Ga1 O6 Y3 (No. 146) by BLYP -> calculated band gap 4.36 eV; vs expt.: Ga1 O6 Y3 (Cmc21): band gap = 5.49 eV (powder, UV-visible absorption)
In2AlGa3As4Sb2 (Cm) by DFT-r2SCAN -> calculated band gap 0.00 eV
Ag3 K1 Se4 Sn1 (No. 215) by DFT-HSE06 -> calculated band gap 1.93 eV
Pd2 Sr1 Zn1 (No. 166) by DFT-r2SCAN -> calculated band gap 0.00 eV
Ba1 Be1 Ca1 Sb2 (No. 36), at a pressure of 1.5 GPa by DFT-HSE06 -> calculated band gap 0.56 eV
Hf2 Sn3 W1 (No. 166) by DFT (LDA) -> calculated band gap 0.00 eV
ordered SrSi1.5Ge0.5O5 (No. 2) by DD-r2SCANH -> calculated band gap 7.61 eV
Ge1 Pb3 S3 Se1 (No. 47) by DFT-HSE06 -> calculated band gap 0.31 eV
Ag1 Au1 C6 Cu1 Na3 (No. 8) by evGW0@r2SCAN -> calculated band gap 2.47 eV
Ag4TeS7 (P1) by DFT-HSE06 -> calculated band gap 2.35 eV
S4 Sc3 (No. 139), ε_biax = -1.6% in the (100) plane by DFT-HSE06 -> calculated band gap 0.00 eV
SrCaHf3O8 (Cm) by vdW-DF-cx -> calculated band gap 4.23 eV
As1 C1 Ti2 (No. 194) by TPSS -> calculated band gap 0.00 eV
InAl3P2Sb2 (P-4m2), on the lattice of InGa3P2Sb2 by mBEEF -> calculated band gap 1.61 eV
ordered Si0.5Ge0.125Sn0.375 (No. 160), ε_biax = -1% in the (0001) plane by DFT-HSE06 -> calculated band gap 0.00 eV
infinite-layer CaCuO2, ε_biax = +1.6% in the (110) plane by optB86b-vdW -> calculated band gap 0.00 eV; vs expt.: unstrained CaCuO2 (P4/mmm): band gap = 1.5 eV
Fe1 Na1 S3 (No. 148), ε_biax = -1% in the (0001) plane by DFT-PBEsol -> calculated band gap 0.00 eV
Ir1 Ru3 Sc2 (No. 166), in the Sc2Fe3Ir lattice by DFT (LDA) -> calculated band gap 0.00 eV
ordered Hf0.75Zr0.25S2 (No. 10) by B3LYP -> calculated band gap 1.68 eV
Al1 Ga1 S3 (No. 9) by DFT-r2SCAN -> calculated band gap 2.76 eV
Mo1 P4 Ta2 Ti1 (No. 156) by vdW-DF3-opt1 -> calculated band gap 0.00 eV
Cd1 Mn3 N1 (No. 221), in the Mn3ZnN lattice by DFT-HSE06 -> calculated band gap 0.00 eV
Br1 Cl1 Lu1 Sc1 Te2 (No. 25), ε_biax = -1.5% in the (001) plane by HSE06+D3 -> calculated band gap 1.21 eV
Fe3 Mn1 (No. 221) by DFT-PBEsol (remark: doubtful) -> calculated band gap 0.00 eV